Calculated properties

PBEsol+DMFT predicts that the (110) surface of Au2 Mg1 Mn1 [Fm-3m, No. 225] (6.8 Å film) has a calculated VBM–CBM gap of 0.00 eV.

r2SCAN gives a (110) film of Y3Au2Zn (about 13 Å thick) a work function of 3.45 eV.

r2SCAN+D3(BJ)-ATM predicts that Mo5 Nb2 Ta1 [I4/mmm, No. 139] has a N(E) within ~0.4 eV of E_F of 0.545 states/eV per atom.

TASK predicts that As_Zn in zinc dioxide [Pa-3, No. 205] (1 in 16) has a cell spin magnetic moment of 0.994 μ_B and a maximum spin magnetic moment on a single atom of 0.066 μ_B.

r2SCAN gives Sc3Ru2PdIn3 [P-62m] a cell length a of 7.613 angstrom, a lattice parameter c of 3.388 angstrom, a D_calc of 7.692 g/cm3, an average nearest-neighbor distance ⟨d_NN⟩ of 2.781 angstrom and a shortest interatomic distance d_min of 2.710 angstrom.

HSE06 predicts that CsCN5O2 [Cc] has an average volume per atom of 17.8 Å^3/atom.

r2SCAN gives Cu2 Hf5 Pt2 Zr3 [Cm, No. 8] a D_calc of 12.13 g/cm3, an average nearest-neighbor distance ⟨d_NN⟩ of 2.837 angstrom, a cell length a of 9.115 angstrom, a unit-cell parameter b of 9.125 angstrom, a lattice parameter c of 5.994 angstrom and a conventional unit cell angle β of 112.4 deg.

SevenNet-l3i5 (machine-learned potential) gives Hf_Nb (next to 3 C and 3 N) in C1 Mo1 N2 Nb2 [P3m1, No. 156] (1 in 8) a substitution energy of -1.08 eV.

r2SCAN predicts that LiTl2TiCl6 [R-3] has an enthalpy of formation of -1.67 eV/atom.

r2SCAN gives Hf_Y in Cu1 Mg3 Si2 Y3 [P-62m, No. 189] (1 in 9) a cell length a of 7.138 angstrom, a lattice parameter c of 4.242 angstrom, an avg. dopant–NN distance (15 neighbors) of 3.269 angstrom and a relative change in volume per atom of -2.156 %.

PBEsol gives the (001) surface of Hf2 Mg1 O5 [Cmcm, No. 63] (15.5 Å film) a surface formation energy of 1.84 J m-2.

PBEsol predicts that V_Co^{0} in Al3 Co1 Cu1 [R3m, No. 160] (35-atom cell) has an average outward relaxation of the first-neighbor shell around the defect of 0.027 angstrom and a greatest distance moved by any host atom of 0.239 angstrom.

rVV10 predicts that Br_Se (site 2 of 2) in niobium(IV) selenide [P63/mmc, No. 194] (1 in 32) (remark: doubtful: the cells may differ in a second way, such as a distortion that only some of them made, so their differences needn't come from the stated change) has a N(E) within ~0.4 eV of E_F of 0.600 states/eV per atom.

r2SCAN gives lanthanum(III) hydride [P63/mmc, No. 194] an average volume per atom of 12.3 Å^3/atom.

PBEsol gives Cr_Ni in Ni3 Se4 V1 [P-43m, No. 215] (1 in 12) a substitution energy of 0.38 eV.

HSE06 gives the (10-10) surface of Au1 Ga1 Pd2 Sc4 [R-3m, No. 166] (5.4 Å film) a calculated VBM–CBM gap of 0.00 eV.

HSE06+D3(BJ) gives V_Hf^{0} in Hf1 S1 Te1 [P21/m, No. 11] (24-atom cell) a calculated max. energy gap near E_F of 1.349 eV and a calculated HOMO-LUMO energy gap ΔE_HL of 1.349 eV.

PBEsol predicts that FeCo2Ni2 [I4mm] has a magnetization M of 1.38 μB/atom.

LDA predicts that Bi_S^{0} (site 2 of 3) in a sheet of Bi5 S3 Sb1 Te6 (30-atom cell, from the pure elements) (remark: doubtful: it includes the strain energy of another functional's geometry) has a defect formation enthalpy ΔH_f of 1.23 eV.

PBEsol gives Rh5 Sn1 [Cmmm, No. 65] an enthalpy of formation of -0.16 eV/atom.

WC predicts that the (101) surface of Ga1 K1 Po2 [I4/mcm, No. 140] (5.5 Å film) has a conduction band minimum below the vacuum level of 2.65 eV.

PBEsol gives the (0001) surface of Al4 Pt2 Ti1 [R-3m, No. 166] (13.8 Å film) a surface formation energy of 1.70 J m-2.

PBEsol+U gives the (010) surface of cobalt arsenide sulfide [Pca21, No. 29] (16.5 Å film) a surface formation energy of 1.52 J m-2.

r2SCAN+SOC gives Pb_Bi in Ag1 Bi1 F4 [I41md, No. 109] (1 in 4) a cell spin magnetic moment of 0.946 μ_B, a maximum spin magnetic moment on a single atom of 0.347 μ_B and a largest single-atom μ_orb (magnitude) of 0.095 μ_B.

r2SCAN predicts that the (110) surface of C2 Ge2 Si3 Sn1 [Fmm2, No. 42] (4.9 Å film) has a valence band maximum below the vacuum level of 4.85 eV.

LDA predicts that the (11-20) surface of KLi2AsBr6 [R-3] (13.4 Å film) has a conduction band minimum below the vacuum level of 4.26 eV.

PBEsol+DMFT gives Al_Ge in Heusler FeCo2Ge [Fm-3m, No. 225] (1 in 8) a largest long-lived d-shell local moment in the paramagnetic state of 2.567 μ_B and a maximum instantaneous local moment of a d shell of 2.758 μ_B.

PBEsol gives the (100) surface of InP [P42/mnm] (10.8 Å film) a calculated minimum vertical band gap of 1.117 eV. Experiment gives bulk InP (sphalerite, F-43m) a band gap of 1.35 eV (at Γ).

MVS predicts that the (100) surface of Al4 As3 In1 Sb2 [C2, No. 5] (9.4 Å film) has a valence band maximum below the vacuum level of 5.47 eV.

HSE06 predicts that Fe substituting for Ge in α-GeSe [Pnma] (1 in 16) has a calculated max. energy gap near E_F of 1.402 eV, a calculated HOMO-LUMO energy gap ΔE_HL of 1.402 eV, a cell spin magnetic moment of 4 μ_B and a maximum spin magnetic moment on a single atom of 3.517 μ_B. As measured, undoped GeSe (Pnma) has a band gap of 1.0 eV (single crystal, optical absorption).

rSCAN gives the (010) surface of Bi2 Ge1 Se5 Sn1 [Cm, No. 8] (5.8 Å film) a valence band maximum below the vacuum level of 4.99 eV.

r2SCAN gives As1 Ga7 P6 [R3, No. 146] a cell length a of 10.25 angstrom and a lattice parameter c of 9.493 angstrom.